Computed values

CuAlO2 in P3m1 / PBE / heat of formation: -1.60 eV atom⁻¹
molybdenum oxide (MoO₃), sheet, isotropic in-plane strain of -1% / r²SCAN / total energy per atom referenced to zero strain: 2.330 meV atom⁻¹ / mean normal membrane stress (tension positive): -1.823 N/m
half-Heusler NiMnSb in F-43m / revPBE / V/N: 17.8 Å³/atom [measured: volume 17.23 Å³/atom (diffraction)]
cubic barium aluminum tantalum oxide (Ba₂AlTaO₆) in Fm-3m / PBE / calculated VBM–CBM gap: 3.54 eV
monoclinic Co₃PtGe₂Si₂ in Pm, uniaxially strained by -2% along [001] / r²SCAN / lattice constant a: 5.303 Å / b-axis length: 3.311 Å / cell parameter along the c axis: 5.904 Å / density: 9.185 g cm⁻³ / average nearest-neighbor distance: 2.314 Å / shortest Co nearest-neighbour distance: 2.222 Å
rhombohedral lanthanum scandium aluminum oxide (La₂ScAlO₆) in R-3, -1% isotropic strain within the (0001) plane / PBEsol (remark: doubtful) / harmonic average of the effective mass of holes over crystal directions: 1.633 m0
hexagonal WNbS₂Se₂ in P-6m2 / PBE+D3(BJ) / heat of formation: -0.86 eV atom⁻¹
orthorhombic hafnium zirconium oxide (HfZr₂O₆) in Immm, pressurized to 12 GPa / PET-OMat-S (machine-learned potential) / V/N: 10.6 Å³/atom
trigonal indium gallium nitride (In₂GaN₃) in P-3m1, +2.25% (10-10) biaxial strain, out-of-plane dimension fixed / LDA / average nearest-neighbor distance: 2.205 Å / shortest Ga nearest-neighbour distance: 2.108 Å / longest Ga bond length in the first coordination shell: 2.234 Å
hexagonal Co-Ag compound Co₃Ag in P-6m2, in the unit cell of Co₃Pd / PBEsol / c-axis Drude plasma frequency: 4.934 eV / ⟨ρλ⟩ (orientational average): 7.924 10⁻¹⁶ Ω m² / ρλ perpendicular to the c-axis: 7.004 10⁻¹⁶ Ω m² / ρλ along the c-axis: 10.75 10⁻¹⁶ Ω m²
tetragonal ScNaRbCsF₆ in P4/nmm / PBE0 / calculated VBM–CBM gap: 10.31 eV
rhombohedral TiBaO₃ / PW91 / heat of formation: -3.31 eV atom⁻¹ [measured: TiBaO3 (tetragonal, P4mm): formation enthalpy -1641 kJ/mol]
cubic mercury oxide (Hg₂O) in Pn-3m / LDA (remark: doubtful) / mean density of states in a window of roughly ±0.2 eV centred on EF: 0.241 states/eV per atom
orthorhombic palladium gallium antimonide (Pd₂GaSb) in Pmn2₁ / vdW-DF-cx (remark: doubtful: it includes the strain energy of another functional's geometry) / heat of formation: -0.44 eV atom⁻¹
Cs2TlFeF6 in Fm-3m / r²SCAN / maximum local spin moment: 4.254 μ_B
C15 TaV2 in Fd-3m / r²SCAN / mean density of states in a window of roughly ±0.2 eV centred on EF: 1.296 states/eV per atom
Ti2TaRu3 in Cmmm, +1.5% shear strain between [001] and [100] / PBEsol / average nearest-neighbor distance: 2.644 Å / shortest Ru nearest-neighbour distance: 2.628 Å / longest Ru bond length in the first coordination shell: 2.695 Å
tetragonal lead beryllium germanide (PbBe₂Ge₂) in P4/nmm, uniaxially strained by +3% along [100] / PBEsol (remark: doubtful: the k-mesh, or the interpolation on it, may be too coarse) / mean density of states in a window of roughly ±0.2 eV centred on EF: 0.232 states/eV per atom
cubic cesium potassium chromium fluoride (Cs₂KCrF₆) in Fm-3m / r²SCAN / net spin moment: 0.30 μB/atom
Zr₂CSn MAX phase in P6₃/mmc / PBE / V/N: 18.2 Å³/atom
calcite-type SrCO3 in R-3c, +3% uniaxial strain along [1-100], other dimensions held / PBEsol (remark: doubtful) / harmonic average of the effective mass of holes over crystal directions: 2.509 m0
orthorhombic niobium tungsten silicide (NbWSi₄) in Amm2, +2.4% isotropic strain within the (010) plane / r2SCAN+rVV10 / mean density of states in a window of roughly ±0.2 eV centred on EF: 0.551 states/eV per atom
trigonal NbSi₅C₆ in P3m1 / GFN1-xTB (tight binding) (remark: doubtful: the cell is unstable against strain in DFT) / C44: 72.91 GPa
monoclinic CSi₇ in Pm, uniaxially strained by -3% along [100] / MACE-MPA-0 (machine-learned potential) / total energy per atom referenced to zero strain: 8.159 meV atom⁻¹ / σ_uniaxial (tensile > 0): -4.901 GPa
monoclinic SbAuS₃ in C2/c / PET-MAD-S 1.6+D3(BJ) (machine-learned potential) (remark: without LO-TO splitting) / maximum zone-center phonon frequency (no LO-TO splitting): 329 cm⁻¹
monoclinic lead cadmium selenide (PbCdSe₂) in Cm / r2SCAN+rVV10 (remark: doubtful: the gap is so narrow that the bands may be inverted) / effective mass of electrons: 0.46 m0
fcc Co / WC / V/N: 10.4 Å³/atom [measured: volume 11.13 Å³/atom (diffraction)]
tetragonal HfO₂, -1% isotropic strain within the (110) plane / PBE / εs: 98.1 [measured: HfO2 (phase not stated): static permittivity 25 (gate dielectric)]
HfWNb2O8 in Pmmm / MACE-MPA-0 (machine-learned potential) (remark: doubtful: it relaxed to a cell whose proportions differ from the given one's by over 8%; without LO-TO splitting) / maximum zone-center phonon frequency (no LO-TO splitting): 626 cm⁻¹
CsAgF2 in R-3m / PBE+D3(BJ) / V/N: 20.4 Å³/atom
monoclinic cadmium tin oxide (CdSnO₃) in Cm, -1% isotropic strain within the (100) plane / PBE / lattice constant a: 13.62 Å / b-axis length: 3.239 Å / cell parameter along the c axis: 6.709 Å / density: 7.062 g cm⁻³ / average nearest-neighbor distance: 2.110 Å / shortest Cd nearest-neighbour distance: 2.216 Å [measured: unstrained CdSnO3 (perovskite type, Pnma): density 7.615 g/cm³ (X-ray cell volume)]
rhombohedral lutetium gallium aluminum oxide (LuGa₂AlO₆) in R3 / revPBE / heat of formation: -2.30 eV atom⁻¹